CaLa2Se4 (#227) / DFT-r2SCAN / effective mass of electrons 0.62 mₑ
GaSbO4 (#12) / DFT-r2SCAN / effective mass of electrons 0.26 mₑ
LaGaOSe2 (#57) / DFT-HSE06 / effective mass of electrons 0.50 mₑ
AlSiS3 (P-31m) / HISS / effective mass of electrons 0.42 mₑ
Li3NbSe2Te2 (Cmm2) / DFT-PBEsol / effective mass of electrons 1.33 mₑ
LiCaIrH6 (#216) / DFT (LDA) / effective mass of electrons 0.48 mₑ
CsRbGeF4Br2 (#119) / r2SCAN+SOC / effective mass of electrons 0.63 mₑ
CdMg4O5 (I-4m2) / DFT-PBEsol / effective mass of electrons 0.34 mₑ
FrYO2 (#194) / DFT (LDA) / effective mass of electrons 0.40 mₑ
CsYBiH (P3m1) / DFT-r2SCAN (remark: doubtful) / effective mass of electrons 2.62 mₑ
Ca2Mg2Se3S (#38) / DFT-PBEsol / effective mass of electrons 0.25 mₑ
Fr2Cu2TiTe4 (C222) / DFT-PBEsol / effective mass of electrons 0.70 mₑ
Cu2CdTiS2Se2 (C2) / MS-PBEl / effective mass of electrons 0.85 mₑ
Al2GaAs3 (R3) / r2SCAN+D3(BJ) / effective mass of electrons 0.14 mₑ
Ca3SeO6 (#148) / DFT-r2SCAN (remark: doubtful) / effective mass of electrons 0.70 mₑ
Ag2HgGeTe2S2 (#5) / DFT-HSE06 / effective mass of electrons 0.09 mₑ
Cs5CuO2Te (#123) / r2SCAN+D3(BJ)-ATM / effective mass of electrons 0.57 mₑ
K2HfBrI5 (#107) / r2SCAN+SOC (remark: doubtful) / effective mass of electrons 1.12 mₑ
Ca3GeO5 (#215) / r2SCAN+D3(BJ)-ATM / effective mass of electrons 0.43 mₑ
Li2HfBr6 (#162) / DFT (LDA) (remark: doubtful) / effective mass of electrons 1.64 mₑ
CuAu-type CuInS2 / HSEsol / effective mass of electrons 0.14 mₑ; vs experiment: CuInS2 (I-42d): electron mass 0.16 m_e
Ag2In2Se3Te (C2) / DFT-r2SCAN / effective mass of electrons 0.06 mₑ
Zn5Se4Te (Imm2) / DFT-r2SCAN / effective mass of electrons 0.12 mₑ
RbRhTe2 (R3m) / vdW-DF2 / effective mass of electrons 0.26 mₑ
Fr2AgInCl6 (Fm-3m) / DFT-r2SCAN / effective mass of electrons 0.30 mₑ
CsNa2InCl6 (#146) / DFT-HSE06 / effective mass of electrons 0.70 mₑ
MgHgO2 (#59) / mBJ / effective mass of electrons 0.26 mₑ
CaInICl2 (#36) / DFT-PBEsol (remark: doubtful) / effective mass of electrons 0.59 mₑ
AlPS3 (C2/m) / r2SCAN+D3(BJ) (remark: doubtful) / effective mass of electrons 0.39 mₑ
InGaAl3As5 (#44) / DFT-r2SCAN / effective mass of electrons 0.11 mₑ
CuHg2BSe4 (#82) / DFT-HSE06 / effective mass of electrons 0.08 mₑ
KAg2PO4 (#121) / DFT-r2SCAN / effective mass of electrons 0.42 mₑ